Crystal	Space group	Case	Functional	Remark	Result	observed
Fe4Co3Ni	I4/mmm	-	r2SCAN	-	DOS within ~0.2 eV of EF 0.848 states/eV per atom; spin polarization ratio near the Fermi energy -69.44 %; largest local magnetic moment (spin contribution) 3.039 Bohr magnetons	-
Fe4Ni2AlGa	P-4m2	-	MACE-MPA-0 (machine-learned potential)	-	formation energy per atom -0.20 eV/atom	-
MgSn5O6	P4mm	under 4.5 GPa pressure	rev-vdW-DF2	-	a 3.826 Å; lattice parameter c 12.97 Å; calculated density 6.240 g/cm3; mean nearest-neighbour distance 2.159 Å; minimum first-shell distance around Sn 2.212 Å; largest Sn–ligand distance in the first coordination shell 2.246 Å	-
Ag2SiSe3	Cc	under 6 GPa pressure	PBEsol	-	calculated density 6.586 g/cm3; mean nearest-neighbour distance 2.343 Å; minimum first-shell distance around Se 2.218 Å; largest Se–ligand distance in the first coordination shell 3.325 Å; ΔV/V -15.31 %	-
TiPdGe	P-6m2	-	r2SCAN	-	calculated density 8.171 g/cm3; mean nearest-neighbour distance 2.604 Å; a 4.283 Å; lattice parameter c 2.903 Å; minimum nearest-neighbour distance for Pd 2.473 Å	-
TiPt3Li2	Cmmm	-	HISS+SOC	-	calculated energy gap 0.00 eV	-
Mg7S5Se2	R-3m	-	PET-OMat-S (machine-learned potential)	-	minimum optical phonon frequency ω_min at the Γ point (imaginary modes negative) 55.55 cm^-1	-
SrCuTeF	P4/nmm	-	PET-MAD-S 1.6+D3(BJ) (machine-learned potential)	-	formation energy per atom -2.15 eV/atom	-
Mg2Hg2ZnSe5	Imm2	-	r2SCAN	-	V/N 26.8 A^3/atom	-
Li2HgSiS2Se2	Fmm2	-	PBEsol	-	shear modulus (VRH average) 16.02 GPa; polycrystalline Young's modulus (Hill) 42.46 GPa; Poisson's ratio (Voigt–Reuss–Hill average) 0.325; longitudinal wave velocity of the polycrystalline aggregate 3.745 km s⁻¹; speed of sound (shear waves, polycrystal) 1.907 km s⁻¹	-
K4Cd4As2BiSb	I4mm	-	r2SCAN	-	formation energy per atom -0.50 eV/atom	-
IrCuO4	Cmmm	-	PBEsol+DMFT	-	largest screened d-shell local moment in the paramagnetic phase 0.008 Bohr magnetons; largest instantaneous d-shell magnetic moment 0.360 Bohr magnetons; quasiparticle mass enhancement 1/Z 1.001	-
Y2Zn2Cu	C2/m	-	HSE06	-	DOS within ~0.2 eV of EF 0.506 states/eV per atom	-
TiNiAgAl	F-43m	-	HSE12s	-	C13 129.6 GPa; C33 144.8 GPa; C44 73.29 GPa; Poisson's ratio (Voigt–Reuss–Hill average) 0.391	-
C4H5N3Se5	P-1	-	RS-DDH	-	calculated direct band gap 2.137 eV	-
Pt2NiPdGe2	P-4m2	-	LDA	-	DOS within ~0.2 eV of EF 0.182 states/eV per atom	-
ZnSiO3	R-3c	-	MACE-MPA-0 (machine-learned potential)	-	minimum optical phonon frequency ω_min at the Γ point (imaginary modes negative) -57.49 cm^-1	-
PuIn3	Pm-3m	-	SCAN+rVV10	not the ground state	DOS within ~0.2 eV of EF 2.214 states/eV per atom; mean carrier speed at the Fermi energy 1.491 10⁵ m/s; spin polarization ratio near the Fermi energy 81.16 %; largest local magnetic moment (spin contribution) 5.477 Bohr magnetons	-
K2NaYCl6	R-3	-	HSE06	-	threshold energy for strong absorption (10 per micrometer) 6.939 eV; reflectivity at 589 nm 5.617 %; index of refraction at 589 nm 1.621; k (589 nm) 0.000; index of refraction at 193 nm 2.001; k (193 nm) 0.000	-
PbSnS2	Amm2	-	r2SCAN	-	calculated energy gap 0.76 eV	PbSnS2 (Pnma): optical gap = 1.05 eV
AsAl3N2P2	P3m1	-	RPA@r2SCAN	-	formation energy per atom -0.52 eV/atom	-
Ti6IrNi	Pm-3	-	r2SCAN	-	calculated density 7.309 g/cm3; mean nearest-neighbour distance 2.521 Å; a 4.963 Å; average of the 12 shortest interatomic distances from the Ni site 2.764 Å	-
LaN2	Fm-3m	-	rSCAN	-	DOS within ~0.2 eV of EF 1.396 states/eV per atom; mean carrier speed at the Fermi energy 3.022 10⁵ m/s	-
Mg2IrCuO6	R3	-	r2SCAN	-	DOS within ~0.2 eV of EF 0.648 states/eV per atom	-
TiWMoCo	Imm2	-	PBEsol	-	net magnetic moment μ 0.24 μB/atom	-
Sc2Ti2Ir3	R-3m	under uniaxial strain of +3% in the [1-100] direction	PBEsol	-	lattice parameter c 21.72 Å; calculated density 10.47 g/cm3; mean nearest-neighbour distance 2.654 Å; minimum first-shell distance around Ir 2.592 Å; largest Ir–ligand distance in the first coordination shell 3.052 Å; mean transverse strain ε_trans -0.999 %	-
Fe3Pt12Cu	P4/mmm	-	SevenNet-0 (machine-learned potential)	not the ground state	shear modulus (VRH average) 55.12 GPa; polycrystalline Young's modulus (Hill) 153.7 GPa; C11 284.6 GPa; C12 221.2 GPa; C13 218.3 GPa; C33 285.1 GPa	-
Sc3CoGa3Ge2	P-62m	under uniaxial strain of -0.75% in the [1-100] direction	r2SCAN+rVV10	-	DOS within ~0.2 eV of EF 0.276 states/eV per atom; strain energy 0.487 meV per atom; uniaxial stress (tension positive) -1.290 GPa	-
CaTiGe2O7	C2	+1% isotropic strain within the (001) plane	rigid-ion Morse (force field)	-	V/N 12.8 A^3/atom	-
BaSrLaTaO6	Cm	+1.5% uniaxial strain along [001]	sX-LDA	-	calculated energy gap 4.84 eV	-
CoInAlSe4	I-4	-	r2SCAN	-	V/N 25.7 A^3/atom	-
P	R-3m	-	HSE06+BSE	-	binding energy Eb of the lowest-energy direct exciton 0.777 eV; first bright exciton energy EX 3.568 eV; refractive index at λ = 589 nm from the Bethe–Salpeter equation 2.359	P (Cmce): exciton binding = 0.0097 eV (at 12 K, by infrared magneto-reflection, on a single crystal); P (white, I-43m): refractive index = 2.144 (at 589 nm, 298 K)